Calculated properties

- rhombohedral Ga<sub>2</sub>Al<sub>2</sub>N<sub>3</sub>P (R3m, No. 160), neutral phosphorus antisite on the gallium site (PGa) (next to 1 N), vs. pure elements, 32 atoms/cell: PBEsol formation energy 0.46 eV
- monoclinic Ba<sub>2</sub>Pt<sub>6</sub>SnGe (C2/m, No. 12), neutral vacant barium site (VBa), vs. pure elements, 30 atoms/cell: r²SCAN formation energy 4.59 eV
- rhombohedral MgCN<sub>2</sub> (R-3m, No. 166): HSE06 lattice constant a 3.275 Å, lattice constant c 14.09 Å, density 2.448 g/cm³, mean distance to the nearest neighbour 1.465 Å, shortest distance between two atoms 1.219 Å; vs expt.: a = 3.273, c = 14.128 Å (powder X-ray diffraction)
- HfTiTe4 (P2/m), Ta substituting for Hf, 1 in 4: r²SCAN+rVV10 density of states within about 0.4 eV of the Fermi level 0.454 states/eV per atom
- Pt3PdTe8 (C2/m), I substituting for Te (site 1 of 3), 1 in 24: rev-vdW-DF2 density of states within about 0.4 eV of the Fermi level 0.418 states/eV per atom
- cubic perovskite BaSnO<sub>3</sub>, chromium replacing tin (CrSn), substitution level 1/8: AM05+U net spin moment of the cell 2.003 μB, largest spin moment on one atom 2.329 μB
- WSi<sub>2</sub>C<sub>3</sub>, (010) film, roughly 14 angstroms thick, using the ordered phase's crystallographic axes, outermost carbon atoms replaced by germanium: HISS theoretical band gap 0.00 eV
- orthorhombic Ba<sub>2</sub>Ca<sub>2</sub>Bi<sub>2</sub>S (Fmmm, No. 69): r²SCAN mean electron effective mass 0.23 m_e
- HfRhNi4 (F-43m): PBEsol lattice constant a 6.648 Å
- Zr3InN (Cmcm), neutral Zr vacancy (15-fold site), 30-atom cell: OFR2 density of states within about 0.4 eV of the Fermi level 0.646 states/eV per atom
- monoclinic Ba<sub>2</sub>ThAg<sub>2</sub>Se<sub>5</sub> (C2/m, No. 12), strontium replacing barium (SrBa), substitution level 1/6: MACE-MPA-0+D3(BJ) (machine-learned potential) substitution energy 0.22 eV
- trigonal TaNbCN (P3m1, No. 156), (11-20) face, film 7.4 angstroms in thickness: r²SCAN density of states within about 0.2 eV of the Fermi level 0.567 states/eV per atom
- tetragonal AgAl<sub>3</sub>As<sub>2</sub>Te<sub>2</sub> (P-4m2, No. 115), copper replacing silver (CuAg), substitution level 1/4: HSE06 (remark: doubtful: it includes the strain energy of another functional's geometry) substitution energy -0.06 eV
- BaAuGe, (11-20) film, roughly 9 angstroms thick, using the ordered phase's crystallographic axes, outermost barium atoms replaced by lanthanum: PBEsol work function 3.72 eV
- Ca2Pd2Ag (C2/m), Cd substituting for Ag, 1 in 6: r²SCAN+D3(BJ) substitution energy -0.35 eV
- tetragonal TiCu<sub>5</sub>In<sub>2</sub> (P4/mmm, No. 123), neutral vacant copper site (VCu) (8-fold site), vs. pure elements, 32 atoms/cell: PBEsol formation energy 0.53 eV
- tetragonal Hf<sub>2</sub>Co<sub>2</sub>Au (P4/mbm, No. 127): HSE03 density of states within about 0.2 eV of the Fermi level 0.673 states/eV per atom
- orthorhombic LaTiO3 (Pnma), Bi substituting for Ti, 1 in 8: BEEF-vdW density of states within about 0.4 eV of the Fermi level 0.548 states/eV per atom
- InGa4P5 (R3m): HSE06 theoretical band gap 2.02 eV
- TiNbW2N4 (titanium niobium tungsten nitride) (Pmm2, no. 25), neutral Va_W center (site 2 of 2), 32-atom supercell, elemental reference states: MS-PBEl (remark: doubtful: it includes the strain energy of another functional's geometry) formation energy -1.49 eV
- trigonal In<sub>3</sub>GaTe<sub>2</sub>Se<sub>2</sub> (P3m1, No. 156), bismuth replacing selenium (BiSe) (site 4 of 4), substitution level 1/12: r²SCAN+D3(BJ) lattice constant a 4.137 Å, lattice constant c 33.88 Å, mean distance from the doped site to its 3 nearest neighbours 2.749 Å, change in volume per atom 0.517 %
- 1T-PtSe<sub>2</sub>, ruthenium replacing platinum (RuPt), substitution level 1/9: HSE06 density of states within about 0.4 eV of the Fermi level 0.202 states/eV per atom
- Ti9Zn3CN2 (P-3m1): PBEsol volume 13.6 Å³/atom
- orthorhombic Sr<sub>2</sub>ZnPBi (Cmc2<sub>1</sub>, No. 36): HSE06 theoretical smallest direct gap 0.266 eV
- tetragonal Nb<sub>4</sub>Rh<sub>5</sub>As<sub>5</sub> (I-4, No. 82), antimony replacing arsenic (SbAs) (8-fold site), substitution level 1/15: PBEsol substitution energy 0.12 eV
- triclinic Sr<sub>2</sub>GeAsSb (P-1, No. 2), (100) face, film 13.5 angstroms in thickness: HSE06 ionization energy 3.76 eV
- Sr2V2O7 (C2/m), (110) surface, 17.6 Å film: HSE06 mean distance to the nearest neighbour 1.825 Å, distance between the film's outermost nuclei 16.36 Å, shortest distance between two atoms 1.660 Å
- orthorhombic HgNO<sub>3</sub>I (Pnma, No. 62), sheet, 1-layer-thick film: r²SCAN+D3(BJ) ionization energy 6.87 eV
- tetragonal ScTiO (P4/nmm, No. 129): r²SCAN lattice constant a 3.158 Å, lattice constant c 7.973 Å
- hexagonal MnNi<sub>6</sub>Sb (P-6m2, No. 187), palladium replacing nickel (PdNi) (site 2 of 2), substitution level 1/18: PBEsol (remark: not the ground state) lattice constant a 5.131 Å, lattice constant c 4.154 Å, mean distance from the doped site to its 12 nearest neighbours 2.597 Å, change in volume per atom 1.909 %
- hexagonal YAuSi (P-6m2, No. 187), neutral vacant silicon site (VSi), 36 atoms/cell: r²SCAN density of states within about 0.4 eV of the Fermi level 0.497 states/eV per atom
- RuIr8, (110) film, about 12 Å thick ({100} on the underlying cubic axes), with Au for the outermost Ir: PBEsol work function 5.28 eV